Au₃Ag₁₂Cu [P4/mmm], Hg atom occupying an Au lattice site (site 1 of 2), 1-in-6 replacement by r2SCAN -> substitution energy 0.2 eV
Zn2BiVO6 [P-1] by DSH -> computed maximum gap around the Fermi energy 5.296 eV, computed electronic gap between occupied and empty levels 5.296 eV [experiment: band gap 2.4 eV (powder, diffuse reflectance)]
KAg3ZrSe3S [R3m] by MACE-MPA-0+D3(BJ) (machine-learned potential) -> ΔH_f -0.7 eV/atom
VCrB₂ [Amm2], Mo atom occupying a vanadium lattice site, 1-in-7 replacement by r2SCAN-L (remark: doubtful: it includes the strain energy of another functional's geometry) -> substitution energy 1.0 eV
Ge6SnSe8, neutral Sn-on-Se antisite (next to 2 Ge and 1 Sn) in a sheet, 30-atom cell by LDA -> CBM depth below vacuum 4.8 eV
Nb₃Se [Pm3̄n] by MS-PBEl -> density of states N(E) averaged over approximately E_F ± 0.4 eV 0.543 states/eV per atom
B₃As₂Sb [I4̄m2], Se atom occupying an As lattice site, 1-in-10 replacement by MACE-MPA-0 (machine-learned potential) -> substitution energy 0.4 eV
In₂Sn₂BiSb [P4̄m2] by WC (remark: doubtful: it includes the strain energy of another functional's geometry) -> ΔE_mix vs. F4̄3m InSnBi and F4̄3m InSnSb -0.905 meV/atom
perovskite KVF₃ [Pm3̄m], Ba atom occupying a K lattice site, 1-in-8 replacement by DD-RSH-CAM (remark: not the ground state; doubtful: the moment doesn't fit the electron count, so bands are partly filled on this k-mesh) -> computed maximum gap around the Fermi energy 5.152 eV, computed electronic gap between occupied and empty levels 0.000 eV, cell spin magnetic moment 24.75 Bohr magnetons, largest atomic spin magnetic moment 2.500 Bohr magnetons
Ti7Co6 [R-3m], (10-11) surface, 8.3 Å film by vdW-DF-C09 -> density of states N(E) averaged over approximately E_F ± 0.2 eV 1.385 states/eV per atom
Ni4PdSn [P-1] by r2SCAN -> volume per atom 13 Å³/atom
Ru₃GaAl₂ [Cmmm], (010)-oriented surface, 12.6 Å slab by PBEsol -> density of states N(E) averaged over approximately E_F ± 0.2 eV 0.995 states/eV per atom